{"formula": "RbMnSb", "sg": "P4/nmm", "case": "on the lattice of CsMnSb", "xc": "PBE+U", "calculated energy gap [eV]": 0.74}
{"formula": "InScN2", "sg": "P4/mmm", "case": "+1.5% uniaxial strain along [001]", "xc": "HSE06", "calculated energy gap [eV]": 1.63}
{"formula": "GaInSe2", "case": "two-dimensional structure, +2% uniaxial strain along a shortest lattice vector", "xc": "HSE06@PBE", "calculated energy gap [eV]": 2.28}
{"formula": "InGa2As3", "sg": "P63mc", "case": "on the lattice of InGa2Sb3", "xc": "PBE+D3(BJ)", "calculated energy gap [eV]": 0.00}
{"formula": "MoWSe4", "sg": "P-6m2", "xc": "HSE06@PBE", "calculated energy gap [eV]": 1.31, "experiment": "Mo0.5W0.5Se2 (monolayer, P63/mmc): optical gap 1.57 eV (monolayer, 300 K, photoluminescence)"}
{"formula": "GaInY2O6", "sg": "P-6m2", "case": "at 8 GPa", "xc": "GLLB-SC", "calculated energy gap [eV]": 5.01}
{"formula": "SnGeS2", "sg": "R-3m", "case": "on the lattice of SnGeSe2", "xc": "r2SCAN", "calculated energy gap [eV]": 0.22}
{"formula": "Cr3Se4", "case": "sheet, -1% uniaxial strain along a shortest lattice vector", "xc": "PW91", "calculated energy gap [eV]": 0.00}
{"formula": "NbTaY2O8", "sg": "C2", "case": "-1.5% uniaxial strain along [010]", "xc": "PW91", "calculated energy gap [eV]": 3.54}
{"formula": "Ti2ZrHfO8", "sg": "C222", "case": "+3.6% uniaxial strain along [001]", "xc": "PW91", "calculated energy gap [eV]": 2.13}
{"formula": "beta-NaS", "sg": "P63/mmc", "case": "at 2 GPa", "xc": "GW (G0W0@PBE)", "calculated energy gap [eV]": 2.93}
{"formula": "Mo2VN3", "sg": "P-6m2", "case": "+1.6% biaxial strain in the (11-20) plane", "xc": "LDA", "calculated energy gap [eV]": 0.00}
{"formula": "Ga3B3N5As", "sg": "P3m1", "case": "+1.5% biaxial strain in the (0001) plane", "xc": "r²SCAN+rVV10", "calculated energy gap [eV]": 0.00}
{"formula": "W2S3Se", "sg": "Pmm2", "xc": "optB86b-vdW", "calculated energy gap [eV]": 0.85}
{"formula": "half-Heusler MgLiP", "xc": "HSE06@PBE", "calculated energy gap [eV]": 2.22, "experiment": "optical gap 2.43 eV (taken as a direct gap, at an unstated temperature)"}
{"formula": "NiScO3", "sg": "R3", "case": "on the lattice of GaNiO3", "xc": "PBE", "remark": "doubtful: the cells may be in different spin or electronic states, so their differences needn't come from the stated change", "calculated energy gap [eV]": 0.00}
{"formula": "HfTeO4", "sg": "Cmmm", "xc": "PBE0@PBE", "calculated energy gap [eV]": 2.95}
{"formula": "Ge4SSe3", "sg": "Pm", "case": "-0.8% biaxial strain in the (001) plane", "xc": "HSE06@PBE", "calculated energy gap [eV]": 1.14, "experiment": "GeS0.25Se0.75 (alloy, Pnma): band gap 1.27 eV (nanostructure, diffuse reflectance)"}
{"formula": "NbW2MoSe8", "sg": "Imm2", "case": "+2.25% biaxial strain in the (010) plane, other dimensions held", "xc": "GFN1-xTB (tight binding)", "calculated energy gap [eV]": 0.00}
{"formula": "CdI2-type HfS2", "xc": "HSE06", "calculated energy gap [eV]": 1.64, "experiment": "band gap 1.96 eV"}
{"formula": "Mn2SeTe", "case": "two-dimensional structure", "xc": "HSEsol", "calculated energy gap [eV]": 0.00}
{"formula": "orthorhombic NiLi2O2", "xc": "r2SCAN", "calculated energy gap [eV]": 1.21}
{"formula": "Na2TaNbO6", "sg": "Fm-3m", "xc": "GW (G0W0@PBE)", "calculated energy gap [eV]": 2.95}
{"formula": "Si4CSn3", "sg": "Pm", "case": "+2.4% uniaxial strain along [100], other dimensions held", "xc": "r2SCAN", "calculated energy gap [eV]": 0.00}
{"formula": "Al3YSc2O9", "sg": "Cmmm", "case": "at 6 GPa", "xc": "LDA", "calculated energy gap [eV]": 1.59}
{"formula": "OsLiO3", "sg": "R-3c", "case": "+3% biaxial strain in the (10-10) plane", "xc": "PBEsol", "calculated energy gap [eV]": 0.00}
{"formula": "Zn3S2Se", "sg": "Cc", "case": "-1.6% uniaxial strain along [100]", "xc": "HSE06@PBE", "calculated energy gap [eV]": 3.19}
{"formula": "PbRuTi", "sg": "P-62m", "case": "at 2 GPa", "xc": "PBEsol", "calculated energy gap [eV]": 0.00}
{"formula": "PtTiZr2Si4", "sg": "Pm", "xc": "PBEsol", "calculated energy gap [eV]": 0.00}
{"formula": "Pd3PtSe4S4", "sg": "P-1", "case": "-1.5% biaxial strain in the (001) plane", "xc": "HSE06", "calculated energy gap [eV]": 1.05}
{"formula": "Sn2Si3CGe4", "sg": "Imm2", "case": "-1% biaxial strain in the (001) plane", "xc": "vdW-DF", "calculated energy gap [eV]": 0.00}
{"formula": "Al3GaN4", "sg": "P-43m", "case": "+2% biaxial strain in the (001) plane", "xc": "GW (G0W0@PBEsol)", "calculated energy gap [eV]": 4.45, "experiment": "Al0.75Ga0.25N (alloy, wurtzite, P63mc): band gap 5.25 eV (film, 300 K, deep-UV photoluminescence)"}